Calculated properties

AM05 predicts that SiGe (#164) has a calculated smallest direct gap of 0.672 eV.

HISS gives 2H-MoTe2 (P63/mmc) (-0.75% biaxial strain in the (11-20) plane) a calculated smallest direct gap of 1.438 eV and a hole mass (harmonic mean over directions) of 1.081 m_e. When MoTe2 (P63/mmc) is measured, the smallest direct gap is 1.06 eV (roughly, as the A exciton's energy, at an unstated temperature, by spectroscopic ellipsometry, on exfoliated multilayer flakes).

DFT (LDA) predicts that NaBaHgBi (#216) has a calculated smallest direct gap of 0.723 eV.

evGW0@r²SCAN predicts that SrPS4 (#2) has a calculated smallest direct gap of 4.206 eV.

DFT-r2SCAN predicts that Cs4ZnCdSb2H2 (#6) (+1% uniaxial strain along [001], other dimensions held) has a calculated smallest direct gap of 1.567 eV.

HSE12 gives Hg2CdSTe2 (I-4m2) a calculated smallest direct gap of 0.802 eV.

DD-r²SCANH predicts that CBrN (#59) (-1.6% biaxial strain in the (010) plane) has a calculated smallest direct gap of 8.611 eV.

r²SCAN0 gives Zr2TiS3Se3 (#146) (-1% uniaxial strain along [11-20]) a calculated smallest direct gap of 2.314 eV.

HSE06+D3(BJ) predicts that KSbI4 (#12) has a calculated smallest direct gap of 2.250 eV and a hole mass (harmonic mean over directions) of 0.509 m_e.

LC-ωPBE gives Zn4AlGaO7 (#194) (+1.5% biaxial strain in the (0001) plane) a calculated smallest direct gap of 8.753 eV.

DFT-PBEsol gives CsTlCu2F4 (#23) a calculated smallest direct gap of 2.362 eV.

DFT-HSE06 predicts that Zr2N2O (#12) (+3% biaxial strain in the (100) plane) has a calculated smallest direct gap of 2.917 eV.

DFT-HSE06 gives SrB2PbO6 (R-3) (+3% biaxial strain in the (0001) plane) a calculated smallest direct gap of 4.127 eV, an energy relative to the unstrained cell of 14.00 meV/atom and a mean in-plane stress, positive in tension of 6.077 GPa.

WC predicts that InAlS3 (#161) (+2% biaxial strain in the (0001) plane, other dimensions held) has a calculated smallest direct gap of 1.394 eV.

DFT-HSE06 gives Li2Ba2SbBi (#187) (+1.5% shear strain between [0001] and [11-20]) a calculated smallest direct gap of 1.316 eV, a hole mass (harmonic mean over directions) of 0.215 m_e, an energy relative to the unstrained cell of 0.603 meV/atom and a shear stress of 0.384 GPa.

HSE06+D3 gives Bi2OS2 (#129) (at 2 GPa) a calculated smallest direct gap of 1.226 eV. Experiment gives Bi2OS2 (tetragonal layered, CeOBiS2 type, P4/nmm) at ambient pressure a band gap of 0.99 eV (powder, diffuse reflectance).

DFT-r2SCAN gives MgZnSe2 (#187) a calculated smallest direct gap of 0.529 eV.

DFT (LDA) gives normal spinel Mg2SnO4 a calculated smallest direct gap of 2.199 eV.

GW (G0W0 from PBE) gives KH2PO3S (#8) a calculated smallest direct gap of 7.449 eV.

DD-PBE0+SOC gives C4H6I2N2Zn (#63) (at 8 GPa) a calculated smallest direct gap of 4.929 eV.

SCAN0 predicts that C7H7NO3S (#2) (at 4 GPa) has a calculated smallest direct gap of 3.663 eV.

DFT-HSE06 predicts that chalcopyrite ZnGeP2 (+1% uniaxial strain along [110]) has a calculated smallest direct gap of 2.018 eV, an energy relative to the unstrained cell of 0.846 meV/atom and a uniaxial stress, positive in tension of 1.361 GPa. In experiments on unstrained ZnGeP2 (I-42d), the smallest direct gap is 2.39 eV (300 K, reflectance spectra).

GW (G0W0 from r²SCAN) predicts that CuInSi2O6 (#146) (-0.5% biaxial strain in the (0001) plane) has a calculated smallest direct gap of 2.368 eV.

DFT-HSE06 gives Hg2Mg4S2Te3Se (#8) a calculated smallest direct gap of 1.088 eV.